DFT results

[G0W0 from r2SCAN] Tl₂LaP₂S₇ (C2/m): calculated G0W0 band gap = 3.74 eV
[G0W0 from r2SCAN] MgBeSc2O5 (Pbam): calculated G0W0 band gap = 7.15 eV
[G0W0 from r2SCAN] MgAl₂Te₄ (I-4), against: water: calculated G0W0 band gap = 3.54 eV
[G0W0 from r2SCAN] Cs₂AuI₅ (I4mm): calculated G0W0 band gap = 1.42 eV
[G0W0 from r2SCAN] Cs4Na3CaSbTe3 (C2/m): calculated G0W0 band gap = 2.67 eV
[G0W0 from r2SCAN] In₂Ge₂O₇ (P2₁/c): calculated G0W0 band gap = 4.46 eV; vs expt.: In2Ge2O7 (C2/m): band gap 4.43 eV
[G0W0 from r2SCAN] SrLaO(OH)Se (R-3m): calculated G0W0 band gap = 3.89 eV
[G0W0 from r2SCAN] Sr₃O₂(OH)₂ (R-3m): calculated G0W0 band gap = 6.15 eV
[G0W0 from r2SCAN] SrSeO3 (Pnma): calculated G0W0 band gap = 6.90 eV
[G0W0 from r2SCAN] Sr₃V₂O₈ (R-3m): calculated G0W0 band gap = 6.16 eV; vs expt.: optical gap 3.75 eV (powder, diffuse reflectance edge)
[G0W0 from r2SCAN] Ta₂O₅ (C2): calculated G0W0 band gap = 3.91 eV; vs expt.: Ta2O5 (phase not stated): band gap 4.0 eV (approximate)
[G0W0 from r2SCAN] BeCrV₂B₂O₁₂ (C2): calculated G0W0 band gap = 4.27 eV